Computed values

* (100)-oriented orthorhombic Nb3B4 surface in Immm, 7.8 Å thick film: r2SCAN+SOC calculated band gap 0.00 eV; vs expt.: bulk Nb3B4 (Immm): band gap 0 eV (metallic, no gap)
* IrRhZnAl in P-43m: r2SCAN+SOC calculated band gap 0.00 eV
* matlockite-type calcium hydride chloride, Br_Cl defect, 1/16 substitution: DD-r2SCANH calculated widest gap near the Fermi level 6.374 eV, calculated gap between filled and empty levels 6.374 eV
* rhombohedral ordered MgSe0.5Te0.5 in R3m, neutral Se_i defect, vs. pure elements, 52 atoms/cell: WC (remark: doubtful: it includes the strain energy of another functional's geometry) defect formation energy 0.95 eV
* (10-10)-oriented hexagonal ZnNi3Ta2 surface in P6_3/mmc, 12.6 Å thick film: AM05 work function 4.03 eV
* wurtzite-stannite CdCu2SiS4, Mn_Si defect, 1/4 substitution: r2SCAN+rVV10 substitution energy 0.55 eV
* orthorhombic ordered Cu2ZnSi0.5Ge0.5Se4 in Amm2: DFT (r2SCAN) onset of strong absorption (10 per μm) 1.633 eV, reflectance at 589 nm 26.85 %, refractive index at 589 nm 2.999, extinction coefficient at 589 nm 0.637, refractive index at 193 nm 2.440, extinction coefficient at 193 nm 1.700
* RbAlO2 in I-42d, (110) surface, 15.8 Å film: HSE12s ionization energy 5.78 eV
* Sc8Te7Se5 in Pm: DFT (r2SCAN) energy of formation -1.50 eV/atom
* trigonal MoTi2CrN4 in P3m1, W_Cr defect, 1/4 substitution: hybrid DFT (HSE06) (remark: doubtful: it includes the strain energy of another functional's geometry) substitution energy -1.47 eV
* InGa4As4Sb in Cm, (010) surface, 6.2 Å film: DFT (PBEsol) electron affinity 4.74 eV
* orthorhombic vanadium(II) selenide in Cmcm: hybrid DFT (HSE06) calculated widest gap near the Fermi level 2.465 eV, calculated gap between filled and empty levels 2.465 eV, largest spin moment on one atom 2.613 μB
* (10-10)-oriented trigonal In4Cu5Ni3 surface in P-3m1, 3.7 Å thick film: vdW-DF3-opt2 density of states within about 0.2 eV of the Fermi level 0.381 states/eV per atom
* (010)-oriented monoclinic Ga2LaSr surface in P2_1/m, 6.5 Å thick film: HSE12s calculated band gap 0.00 eV
* monoclinic ZnMg3Ca in P2_1/m: r2SCAN+D3(BJ) density of states within about 0.2 eV of the Fermi level 0.477 states/eV per atom
* (0001)-oriented rhombohedral CoFe6 surface in R-3m, 17.0 Å thick film: hybrid DFT (HSE06) work function 3.36 eV
* SrHfB2C2 in P-3m1, P substituting for C, 1 in 8: MACE-MPA-0 (machine-learned potential) substitution energy 0.02 eV
* orthorhombic ReWS4 in Pmmn: vdW-DF-cx density of states within about 0.4 eV of the Fermi level 0.406 states/eV per atom
* (10-10)-oriented Ni2In-type NiFeGe surface, 10.4 Å thick film: DFT (r2SCAN) (remark: not the ground state) work function 4.95 eV
* rhombohedral HfSc2Mg in R-3m: DFT (PBEsol) volume 22.7 Å³/atom
* tetragonal NiCo2ScC in P4/mmm, neutral v_Ni defect, vs. pure elements, 30 atoms/cell: DFT (r2SCAN) defect formation energy 0.07 eV
* orthorhombic ordered GeSe0.5Te0.5 in Pmc2_1, freestanding sheet, 1 ML: r2SCAN+rVV10 energy of formation 0.03 eV/atom
* (100)-oriented tetragonal PtCaBa surface in P4/nmm, 11.8 Å thick film: DFT (r2SCAN) work function 2.62 eV
* trigonal CoSi4 in P3_121, Fe_Co defect, 1/6 substitution: DFT (PBEsol) substitution energy -0.03 eV
* Be2HgZnTe4 in P3m1, (11-20) surface, 4.2 Å film: hybrid DFT (HSE06) ionization energy 6.20 eV
* (001)-oriented tetragonal dilithium oxide surface in P4_2/mnm, 4.6 Å thick film: GW (G0W0@PBEsol) calculated band gap 5.05 eV; vs expt.: bulk Li2O (Fm-3m): band gap 8.0 eV
* LiSb3O4Cl2 in Amm2: PBEsol+D3 hole mass (harmonic mean over directions) 0.914 m_e
* tetragonal GaCuZrGe in P4/nmm, neutral H_i defect, 32-site supercell: hybrid DFT (HSE06) density of states within about 0.4 eV of the Fermi level 0.365 states/eV per atom
* orthorhombic Zn2Au2Mg3 in Cmmm: r2SCAN+SOC (remark: doubtful: it includes the strain energy of another functional's geometry) energy of formation -0.35 eV/atom
* hexagonal ZnLi2Si in P6_3/mmc: rVV10 density of states within about 0.2 eV of the Fermi level 0.087 states/eV per atom
* LaCoSb2 in P4/nmm, (100) surface, 8.7 Å film: DFT (r2SCAN) mean distance to the nearest neighbour 2.713 Å, distance between the film's outermost nuclei 7.138 Å, shortest distance between two atoms 2.472 Å
* monoclinic ordered Mg2SeI0.5Br1.5 in Cm: rVV10 (remark: doubtful) mean electron mass 0.40 m_e